First-principles data

PBE0@PBE run on Ca2Cl3Br (space group P-6m2), (11-20) surface, 4.7 Å film finished: calculated Eg = 6.72 eV
PBE+D3(BJ) run on Li3Zn (space group Fm-3m), arsenic replacing zinc (As_Zn), substitution level 1/8 finished: electronic density of states near the Fermi level (within about 0.4 eV) = 0.380 states/eV per atom
MACE-MPA-0 (machine-learned potential) run on MgO2Zn (space group Pmn21) finished: heat of formation = -2.15 eV/atom
PBE run on HfO4Zr (010) surface (space group Cmmm), film thickness 6.9 Å finished: E_vac − E_VBM = 7.43 eV
PBE+D3(BJ) run on Re2S4Se3TeW2 (space group Pm) finished: heat of formation = -0.44 eV/atom
r2SCAN run on Li2NO6P (space group R32) finished: calculated width of the largest electronic gap close to EF = 3.389 eV, calculated energy gap between occupied and unoccupied states = 3.389 eV
HSE06@PBE run on Ge2SSe (space group Pmc21), 2D sheet, 3 monolayers (remark: doubtful) finished: E_vac − E_VBM = 4.81 eV; vs experimental value: Ge2SSe (alloy, Pnma): ionisation energy 5.6 eV (XPS)
PBE run on Fe4Ni (001) surface (space group I4/mmm), film thickness 7.1 Å finished: E_vac − EF = 3.81 eV
r2SCAN+rVV10 run on InP (110) surface, film thickness 16.6 Å finished: E_vac − E_VBM = 5.43 eV; vs experimental value: ionisation energy 5.77 eV (single crystal, (110) face, 1x1 surface)
RPBE run on RuW (space group P-6m2) finished: electronic density of states near the Fermi level (within about 0.4 eV) = 0.859 states/eV per atom
HSE06@PBE run on GaInSeTe (space group Cm), 2D sheet, 2 monolayers finished: calculated Eg = 1.23 eV
PBE run on AsIn3Sb2 (11-20) surface (space group P3m1), film thickness 9.0 Å finished: calculated minimum direct band gap = 0.877 eV
LDA run on Pb3Si3Sn2 (space group P3m1), phosphorus replacing silicon (P_Si) (site 1 of 3), 16.7% P-doped finished: cell length a = 4.403 Å, unit-cell edge length c = 14.26 Å, average distance from the dopant site to its 4 nearest neighbors = 2.591 Å, relative change in volume per atom = 0.601 %
PBEsol run on theta-Al2O3 (space group C2/m), neutral Al vacancy (4-fold site), 30-atom cell finished: total spin magnetic moment of the cell = 2.999 Bohr magnetons, largest local spin magnetic moment μ_spin = 0.613 Bohr magnetons
r2SCAN run on CNNaO (11-20) surface (space group R3m), film thickness 6.9 Å finished: E_vac − E_VBM = 6.51 eV
r2SCAN+D3(BJ) run on Hf2Se6Ti (space group C2/m) finished: heat of formation = -1.47 eV/atom